Calculated properties

| Crystal | Space group | System | Method | Remark | Result | expt. |
|---|---|---|---|---|---|---|
| orthorhombic HgCdSeTe | No. 25 | +2% biaxial strain in the (010) plane | vdW-DF2 | - | V/N 37 Å^3/atom | - |
| cubic HfAg$_2$SO$_6$ | No. 225 | at 7.5 GPa | HLE17 | - | calculated bandgap 2.9 eV | - |
| monoclinic magnesium cadmium copper oxide (MgCd$_2$Cu$_2$O$_5$) | No. 8 | - | GGA-PBEsol | not the ground state | formation enthalpy -1.1 eV per atom | - |
| rhombohedral Hf$_3$Si$_3$N$_8$ | No. 146 | +1.5% biaxial strain in the (0001) plane | HSE06@PBE | - | calculated direct gap E$_g$,dir 4.018 eV | - |
| Hf2InTe4 | P2/m | +1% uniaxial strain along [010] | SevenNet-l3i5 (machine-learned potential) | - | V/N 35 Å^3/atom | - |
| tetragonal barium zinc antimonide (BaZnSb$_2$) | No. 129 | +2.4% biaxial strain in the (001) plane | r2SCAN+SOC | doubtful | density of states N(E) averaged over approximately E$_F$ ± 0.2 eV 0.146 states/eV per atom | - |
| TaCoIr | Cmcm | on the lattice of TaCoNi | GGA-PBEsol | - | calculated bandgap 0.0 eV | - |
| monoclinic SnCdPb$_2$Se$_2$S$_2$ | No. 6 | +1.6% biaxial strain in the (100) plane, other dimensions held | GGA-PBEsol | - | calculated bandgap 0.0 eV | - |
| tetragonal intermetallic LaCuAuGa$_2$ | No. 119 | - | vdW-DF-cx | - | formation enthalpy -0.5 eV per atom | - |
| Cd3In | Pm-3m | +1.6% biaxial strain in the (001) plane | r2SCAN-L | doubtful | strain energy 2.785 meV/atom | - |
| tetragonal RbCsBrI | No. 123 | - | GGA-PBEsol | - | lattice parameter a 5.193 Å; length of lattice vector c 7.201 Å; density ρ 3.636 g/cm3; mean NN distance 3.601 Å; shortest center-to-vertex distance in the Cs coordination polyhedron 3.601 Å; longest Cs–neighbour distance in the first coordination sphere 3.672 Å | - |
| triclinic niobium trisulphide | - | +4.5% shear strain between [100] and [010] | HSE06+D3 | - | calculated bandgap 1.2 eV | unstrained NbS3 (P-1): band gap 1.0 eV (photoconduction edge) |
| SnAs4Se7 | P-3m1 | +1.2% uniaxial strain along [11-20] | r2SCAN+rVV10 | - | strain energy 0.862 meV/atom; σ (uniaxial, tension positive) 1.008 GPa | - |
| tetragonal intermetallic Ta$_5$WMn$_4$ | No. 123 | at 12 GPa | SevenNet-l3i5 (machine-learned potential) | - | V/N 14 Å^3/atom | - |
| Ba2LaNbO6 | C2/m | +1.5% shear strain between [010] and [100] | r²SCAN | - | average electron effective mass 0.82 mₑ | - |
| PbNiO3 | Pm-3m | - | RPA@r2SCAN | - | formation enthalpy -0.8 eV per atom | - |
| tetragonal Mn$_2$LaGeSi | No. 107 | +1.5% biaxial strain in the (001) plane | PET-OMat-S (machine-learned potential) | - | V/N 18 Å^3/atom | - |
| AgSbF6 | Fm-3m | - | GGA-PBEsol | - | Poisson's ratio (Voigt–Reuss–Hill average) 0.401 | - |
| triclinic C$_{22}$H$_{24}$Se$_4$ | No. 2 | - | r2SCAN+rVV10 | - | V/N 10 Å^3/atom | - |
| rhombohedral zinc indium aluminum sulfide (Zn$_3$InAlS$_6$) | No. 146 | on the lattice of Zn3InAlSe6 | HSE06 | - | calculated bandgap 2.7 eV | - |
| rhombohedral Sn$_4$C$_3$O | No. 166 | - | HSE06 | - | formation enthalpy 0.8 eV per atom | - |
| trigonal SiBi$_4$Te$_7$ | No. 164 | - | r2SCAN+rVV10 | doubtful | harmonic average of the effective mass of holes over crystal directions 0.152 mₑ | - |
| cubic gold niobium telluride (Au$_3$NbTe$_4$) | No. 215 | - | MVS | - | calculated bandgap 1.3 eV | - |
| trigonal cesium lithium cobalt fluoride (Cs$_2$LiCoF$_6$) | No. 164 | - | HSE06 | doubtful: the run may have ended in a false, metastable or unconverged electronic or spin state | largest on-site spin moment 0.000 Bohr magnetons | - |
| tetragonal magnesium silver hafnium selenide (MgAg$_2$HfSe$_4$) | No. 82 | - | HSE06 | - | V/N 28 Å^3/atom | - |
| monoclinic intermetallic NiPtBi$_3$ | No. 11 | -0.75% uniaxial strain along [001] | HSE06 | - | V/N 23 Å^3/atom | - |
| CaIrO3-type Al2O3 | Cmcm | at 1.5 GPa | r²SCAN | - | harmonic average of the effective mass of holes over crystal directions 1.048 mₑ | - |
| nickeline (NiAs) | P63/mmc | - | WC | - | density of states N(E) averaged over approximately E$_F$ ± 0.2 eV 0.579 states/eV per atom; ⟨v$_F$⟩ 5.385 10⁵ m/s | - |
| Cs2AgBiBr6 | Fm-3m | - | LDA | - | average electron effective mass 0.27 mₑ | - |
| monoclinic rubidium nickel lead oxide (Rb$_2$NiPbO$_4$) | No. 10 | - | HSE06 | - | average electron effective mass 0.37 mₑ | - |
| delafossite ScCuO2 | R-3m | +4.5% biaxial strain in the (11-20) plane | HSE06 | doubtful | harmonic average of the effective mass of holes over crystal directions 2.063 mₑ | - |
| Pt2NiAgCo8 | P2/m | - | MACE-MPA-0 (machine-learned potential) | - | V/N 12 Å^3/atom | - |